Simulation summary

1. MgSiO3 ilmenite: DFT-HSE06 volume 8.7 Å³ per atom [lab value: volume 8.75 Å³/atom (diffraction)]
2. As1 K1 O5 Zr1 (#15): DFT-r2SCAN (remark: without LO-TO splitting) highest zone-center phonon frequency 906 cm⁻¹
3. CoPdPt2Ni4Ge2Si2 (I4mm): HSEsol density of states within about 0.4 eV of the Fermi level 0.201 states/eV per atom, energy of mixing from PdPtNi2GeSi and CoPtNi2GeSi in the P4mm structure -10.53 meV/atom
4. ZrSi2C3 (Imm2): DFT-r2SCAN volume 12.1 Å³ per atom
5. Cu2InAlO4 (C2/m): EV93 mean electronic relative permittivity 5.178, long-wavelength refractive index (mean over directions) 2.276
6. C1 Hf1 Sc2 Sn1 (#123): DFT-HSE06 volume 18.2 Å³ per atom
7. Mg1 N1 Zr3 (#47): DFT (LDA) lowest optical phonon at the zone centre (negative if imaginary) 132.0 cm⁻¹
8. Ag1 Cu1 Sn1 (#107): PET-OMAD-S (machine-learned potential) lowest optical phonon at the zone centre (negative if imaginary) 92.85 cm⁻¹
9. SnGe4 (Imma), +2.4% biaxial strain in the (100) plane, other dimensions held: DFT-r2SCAN density of states within about 0.2 eV of the Fermi level 0.054 states/eV per atom, energy relative to the unstrained cell 12.98 meV/atom, mean in-plane stress, positive in tension 3.260 GPa
10. Pb3CdSe2Te2 (R3m): GW (G0W0 from r2SCAN) calculated smallest direct gap 1.063 eV
11. Mo2O2IBr3 (P1): PBEsol+SOC (remark: doubtful) net magnetic moment 0.26 μB per atom
12. Au1 Sb1 Sn1 (#216): DFT-PBEsol volume 25.4 Å³ per atom
13. hexagonal VB2: SG4 density of states within about 0.2 eV of the Fermi level 0.397 states/eV per atom, mean Fermi velocity 4.991 10⁵ m/s
14. Ca1 Fe2 Hf1 O6 (#146): DFT-r2SCAN (remark: not the ground state) formation energy -2.56 eV per atom
15. Ca1 O3 Ti1 (#161): r2SCAN+D3(BJ) formation energy -3.49 eV per atom [lab value: Ca1 O3 Ti1 (Pnma): formation enthalpy -1660.6 kJ/mol (298 K)]
16. As1 Bi1 Mo1 (#36): DFT-PBEsol (remark: without LO-TO splitting) highest zone-center phonon frequency 261 cm⁻¹
17. zircon-type LaVO4, at 3 GPa: TPSS volume 15.1 Å³ per atom [lab value: LaVO4 (P21/c) at ambient pressure: volume 13.90 Å³/atom (293 K, diffraction)]
18. GaAl2As2Sb (P3m1): sX-LDA mean electron effective mass 0.09 electron masses
19. Br1 H1 I1 Y1 (#186): vdW-DF-cx volume 23.8 Å³ per atom
20. C1 Nb1 Ta1 (#2): SevenNet-l3i5 (machine-learned potential) volume 14.2 Å³ per atom
21. K1 Rb1 Te1 (#216): LMBJ (remark: doubtful) hole mass (harmonic mean over directions) 4.015 m_e
22. Al7As2Sb5 (R3m): MACE-MPA-0+D3(BJ) (machine-learned potential) volume 27.0 Å³ per atom
23. Hf1 O6 Pb2 Ti1 (#8): PBEsol+U bulk modulus 116 GPa
24. As1 O3 Y1 (#160): rSCAN (remark: doubtful: it includes the strain energy of another functional's geometry) formation energy -2.59 eV per atom
25. W3SnSe4Te4 (Pmm2): r2SCAN+rVV10 density 8.216 g/cm³, mean distance to the nearest neighbour 2.624 Å, lattice constant a 3.498 Å, lattice constant b 13.63 Å, lattice constant c 6.346 Å, mean distance from the Sn site to its 6 nearest neighbours 2.777 Å
26. WC-type NbN: optB86b-vdW density of states within about 0.4 eV of the Fermi level 0.156 states/eV per atom
27. ZrTeHBr (R3m), on the lattice of ZrTeHI: DFT (LDA) calculated smallest direct gap 1.700 eV
28. Al2 Co3 Ti1 (#123): DFT-PBEsol volume 11.8 Å³ per atom
29. Au1 H2 Li1 (#166): PBEsol on HSE06 bands+SOC (remark: doubtful) hole mobility at 300 K (mean over directions) 598.7 cm²/(V s), hole mobility at 300 K (in the basal plane) 831.1 cm²/(V s), hole mobility at 300 K (across the stress, on average) 831.1 cm²/(V s)
30. CaF2-type CoSi2, +2% biaxial strain in the (111) plane: DFT-PBEsol volume 12.8 Å³ per atom [lab value: unstrained CoSi2 (Fm-3m): volume 12.87 Å³/atom (diffraction)]
31. As2 H3 Li3 (#6): DFT-PBEsol lowest optical phonon at the zone centre (negative if imaginary) -182.3 cm⁻¹, mean electronic relative permittivity 5.281, long-wavelength refractive index (mean over directions) 2.298
32. S5 Se1 Sn2 Zr1 (#8): DFT-HSE06 (remark: doubtful: it includes the strain energy of another functional's geometry) formation energy -0.80 eV per atom